NbNi5 (space group F-43m) by TM => volume per atom 12 Å³/atom
Mo2VReS8 (space group Imm2), +1.2% isotropic strain within the (010) plane by r2SCAN+D3(BJ) => volume per atom 18 Å³/atom
FeSnPb (space group Ima2) by PET-OMat-S (machine-learned potential) => volume per atom 21 Å³/atom
RbK2Cu3P2 (space group R-3m) by PBE0 => volume per atom 24 Å³/atom
Mg3S2Se (space group Cc) by TM => volume per atom 23 Å³/atom
Cu6PbWTe8 (space group F-43m) by SG4 => volume per atom 27 Å³/atom
Na2CdGeS4 (space group I-42m) by PBEsol => volume per atom 25 Å³/atom
BaSn5 (space group P6/mmm) by MACE-MPA-0 (machine-learned potential) => volume per atom 30 Å³/atom
Y2Ru2Ga3 (space group C2/m) by r²SCAN => volume per atom 19 Å³/atom
C18H12Br4 (space group P-1), +1.2% biaxial strain in the (001) plane by rVV10 => volume per atom 13 Å³/atom
YLuZr6Cu4 (space group I4mm) by MACE-MPA-0 (machine-learned potential) => volume per atom 21 Å³/atom
Zr2Cr2CN3 (space group Imm2), without spin polarization by PBEsol => volume per atom 10 Å³/atom
Al3Ga3S6TeSe2 (space group Cm), +3% isotropic strain within the (001) plane by HSE06 => volume per atom 25 Å³/atom
SeO (selenium monoxide) (space group Ama2) by r2SCAN+D4 => volume per atom 17 Å³/atom
baddeleyite-type TiO2 (space group P21/c), +1% uniaxial strain along [010] by r²SCAN => volume per atom 10 Å³/atom; vs experiment: unstrained TiO2 (P21/c): volume 8.68 Å³/atom (diffraction)
MgZnSe2 (space group P4/mmm) by PBEsol => volume per atom 19 Å³/atom
La2Ti2O7 (lanthanum dititanate) (space group C2/m) by r²SCAN => volume per atom 17 Å³/atom; vs experiment: La2Ti2O7 (P21): volume 12.65 Å³/atom (diffraction)
Pd2Al (space group Pnma) by PET-OMat-S (machine-learned potential) => volume per atom 15 Å³/atom
Pb3Ge2SSe4 (space group R3m) by PET-OMat-S (machine-learned potential) => volume per atom 27 Å³/atom
SrY2Te4 (space group P2/m) by r²SCAN => volume per atom 37 Å³/atom
MgAl10O16 (space group R3m), +0.8% uniaxial deformation along [1-100] by r²SCAN => volume per atom 9 Å³/atom
SrLi2Se2 (space group I41/amd) by r²SCAN => volume per atom 26 Å³/atom
CsGaCdCl6 (space group P312) by MACE-MPA-0 (machine-learned potential) => volume per atom 34 Å³/atom
Nb8Re (space group I4/mmm) by r2SCAN+rVV10 => volume per atom 17 Å³/atom